Crystal	Space group	Method	Remark	Result	lab value
FeB-type TiSi	-	vdW-DF-cx	-	unit-cell parameter a 6.487 Å; cell length b 3.625 Å; lattice constant c 4.980 Å	a = 6.55, b = 3.64, c = 4.99 Å (published cell of synthetic TiSi, on the paper's own axes)
W	-	DFT (LDA)	-	elastic stiffness c33 574 GPa; elastic stiffness c44 151 GPa; elastic stiffness c66 151 GPa	C44 152 GPa (single crystal, 298 K)
Ag3VO4	C2/c	HSEsol	-	unit-cell parameter a 10.212 Å; cell length b 4.948 Å; lattice constant c 10.092 Å; interaxial angle β 116.38 degrees	a = 10.188, b = 4.975, c = 10.201 Å (single crystal, 153 K, single-crystal X-ray diffraction, on the paper's own axes)
aragonite CaCO3	-	DFT-PBEsol	-	total (electronic + ionic) dielectric constant 10.4	static permittivity 8.18 (powder, coaxial line at 900 MHz)
γ-Si3N4	Fd-3m	r2SCAN+D3	-	ΔH_f -1.21 eV atom⁻¹	formation enthalpy -776 kJ/mol (powder, oxide melt drop solution calorimetry)
jeppeite (K2Ti6O13)	-	HSE06+D3	-	computed smallest direct band-gap energy E_g,dir 4.69 eV	band gap 3.5 eV (powder)
rock-salt SrTe	Fm-3m	DFT-r2SCAN	-	G_iso 22.4 GPa; isotropic Young's modulus 55.5 GPa; elastic stiffness c11 82.4 GPa; elastic stiffness c12 11.3 GPa; elastic stiffness c13 11.3 GPa; elastic stiffness c33 82.4 GPa	-
CaO	-	B3LYP	-	computed smallest direct band-gap energy E_g,dir 6.08 eV	smallest direct gap 6.88 eV (NaCl type, single crystal, 2 K, direct gap at X point)
D03 Fe3Ga	Fm-3m	DFT-PBEsol	-	unit-cell parameter a 5.666 Å	a = 5.812 Å
lacunar spinel GaV4Se8	F-43m	vdW-DF2	-	unit-cell parameter a 10.579 Å	a = 10.135 Å (diffraction)
NaYbS2	R-3m	vdW-DF3-opt2	-	unit-cell parameter a 3.911 Å; lattice constant c 19.687 Å	a = 3.901, c = 19.736 Å (diffraction)
GaMo4S8	F-43m	rVV10	-	unit-cell parameter a 9.880 Å	a = 9.73 Å (single crystal, X-ray diffraction)
Ni2MnGa	Fm-3m	PBE0	-	cell volume per atom 12.6 A^3/atom	-
ZrSi2	Cmcm	B3LYP	-	unit-cell parameter a 3.724 Å; cell length b 15.143 Å; lattice constant c 3.680 Å	a = 3.698, b = 14.761, c = 3.665 Å (X-ray powder diffraction, on the paper's own axes)
Sn2P2S6	Pc	DFT-HSE06	it relaxed far from the starting structure	cell volume per atom 25.4 A^3/atom	volume 22.86 Å³/atom (diffraction)
Tl2Hg3Se4	C2/c	vdW-DF-cx	-	ΔH_f -0.23 eV atom⁻¹	-